{"compound": "Sr3Li2Fe2O5Se2", "space_group": "I4/mmm", "method": "PBEsol+U", "magnetic moment [μ_B/atom]": 0.7}
{"compound": "orthorhombic TiCo", "space_group": "Pnma, No. 62", "method": "r2SCAN meta-GGA", "DOS within ~0.2 eV of E_F [states/eV per atom]": 0.854, "G_VRH [GPa]": 46.29, "VRH-averaged elastic modulus E [GPa]": 127.4, "Poisson's ratio (Hill)": 0.376, "longitudinal wave speed c_L in a polycrystal [km s⁻¹]": 5.844, "transverse acoustic velocity v_T in polycrystalline form [km s⁻¹]": 2.603, "experiment": "TiCo (Pm-3m): shear modulus = 54 GPa, Young's modulus = 143 GPa"}
{"compound": "tetragonal Ag3PS4 (silver orthothiophosphate)", "space_group": "I-42m, No. 121", "system": "under biaxial strain of -2% in the (001) plane", "method": "GW (G0W0 from HSE06)", "computed VBM–CBM gap [eV]": 2.4, "experiment": "unstrained Ag3PS4 (Pmn21): band gap = 2.43 eV (powder, diffuse reflectance)"}
{"compound": "triclinic C2H14F4O5SZr", "space_group": "P-1, No. 2", "method": "HSE06+D3(BJ)", "remark": "doubtful", "hole effective mass (harmonic mean over directions) [m_0]": 8.433}
{"compound": "monoclinic WNb3S7Te", "space_group": "Pm, No. 6", "system": "under biaxial strain of -2.4% in the (001) plane", "method": "PBEsol+DMFT", "long-time d-shell moment in the paramagnet (maximum over sites) [μB]": 0.205, "largest instantaneous d-shell magnetic moment [μB]": 1.690, "quasiparticle mass enhancement factor m*/m_b": 1.109}
{"compound": "CuAu-ordered CuInS2", "space_group": "P-4m2", "system": "+0.8% biaxial strain in the (001) plane", "method": "r2SCAN meta-GGA", "median energy of optical transitions [eV]": 4.456, "strain energy per atom [meV per atom]": 0.610, "half-trace of the in-plane stress tensor (compression negative) [GPa]": 0.626}
{"compound": "Cr3FeS4", "space_group": "I-42m", "system": "on the lattice of Cu3FeS4", "method": "PBEsol+DMFT", "computed VBM–CBM gap [eV]": 0.0}
{"compound": "tetragonal CaLaSe2", "space_group": "P4/mmm, No. 123", "system": "under biaxial strain of -1.5% in the (001) plane", "method": "DFT-LDA", "atomic volume [Å³ per atom]": 25}
{"compound": "tetragonal YMnNiP2", "space_group": "I-4m2, No. 119", "method": "MACE-MPA-0 (machine-learned potential)", "atomic volume [Å³ per atom]": 14}
{"compound": "trigonal TiVCSi", "space_group": "P-3m1, No. 164", "system": "uniaxial strain ∥ [0001]: -0.8%", "method": "r2SCAN meta-GGA", "atomic volume [Å³ per atom]": 12}
{"compound": "trigonal Ga3B5N7P", "space_group": "P3m1, No. 156", "method": "HSE06 hybrid DFT", "computed VBM–CBM gap [eV]": 1.3}
{"compound": "monoclinic Ca2Si3O8", "space_group": "C2/m, No. 12", "system": "under biaxial strain of -0.5% in the (001) plane", "method": "PET-OMat-S (machine-learned potential)", "strain energy per atom [meV per atom]": 0.371, "half-trace of the in-plane stress tensor (compression negative) [GPa]": -1.104}
{"compound": "trigonal SrFeCr2O8", "space_group": "P-3m1, No. 164", "method": "DFT (PBEsol)", "elastic stiffness constant C13 [GPa]": 46.77, "elastic stiffness constant C33 [GPa]": 95.82, "elastic stiffness constant C44 [GPa]": 27.76, "largest on-site spin moment [μB]": 3.419, "Poisson's ratio (Hill)": 0.335, "longitudinal wave speed c_L in a polycrystal [km s⁻¹]": 5.506}
{"compound": "cubic perovskite barium metasilicate", "space_group": "Pm-3m, No. 221", "method": "SevenNet-l3i5+D3(BJ) (machine-learned potential)", "atomic volume [Å³ per atom]": 11}
{"compound": "hexagonal InB2N3", "space_group": "P6_3/m, No. 176", "method": "vdW-DF3-opt2", "remark": "doubtful: it includes the strain energy of another functional's geometry", "enthalpy of formation [eV per atom]": -0.6}
{"compound": "tetragonal ordered PbSe0.5S0.5", "space_group": "P4/mmm, No. 123", "method": "r2SCAN meta-GGA", "cell length a [angstrom]": 4.301, "cell parameter along the c axis [angstrom]": 6.078, "volumetric mass density [g cm⁻³]": 7.760, "⟨d_NN⟩ [angstrom]": 3.039, "smallest first-neighbour distance of sulfur [angstrom]": 3.039, "longest S–neighbour distance in the first coordination sphere [angstrom]": 3.041}
{"compound": "Au3NbSe3Te", "space_group": "R3m", "method": "DFT (PBEsol)", "atomic volume [Å³ per atom]": 27}
{"compound": "trigonal Pb3F4Br2", "space_group": "P-3m1, No. 164", "method": "SevenNet-l3i5 (machine-learned potential)", "lowest q = 0 optical phonon frequency ν_opt (minus sign if imaginary) [1/cm]": 23.70}
{"compound": "trigonal HfSnSe4", "space_group": "P-3m1, No. 164", "system": "under biaxial strain of +2% in the (0001) plane", "method": "PET-OMAD-S+D3(BJ) (machine-learned potential)", "atomic volume [Å³ per atom]": 24}
{"compound": "rhombohedral Pb3CdS2Se2", "space_group": "R3m, No. 160", "system": "-2.25% equibiaxial strain in (11-20), other strain components zero", "method": "r2SCAN+rVV10", "remark": "doubtful", "electron effective mass m* [m_0]": 0.24}
{"compound": "monoclinic Ag3Cd2BiO6", "space_group": "C2/m, No. 12", "method": "DFT (PBEsol)", "θ_D^el [K]": 227.3}
{"compound": "cubic PbSe (lead monoselenide)", "space_group": "I-43m, No. 217", "method": "r2SCAN+rVV10", "median energy of optical transitions [eV]": 4.589}
{"compound": "Sc3Ir2Hg3", "space_group": "P-62m", "system": "on the lattice of Sc3Ir2Ag3", "method": "r2SCAN meta-GGA", "DOS within ~0.2 eV of E_F [states/eV per atom]": 0.599, "G_VRH [GPa]": 50.79, "VRH-averaged elastic modulus E [GPa]": 136.4, "elastic stiffness constant C11 [GPa]": 226.6, "elastic stiffness constant C12 [GPa]": 124.5, "elastic stiffness constant C13 [GPa]": 110.5}
{"compound": "orthorhombic CoNiZrSi2", "space_group": "F222, No. 22", "system": "at the lattice parameters of CoPdZrSi2", "method": "r2SCAN meta-GGA", "magnetic moment [μ_B/atom]": 0.3}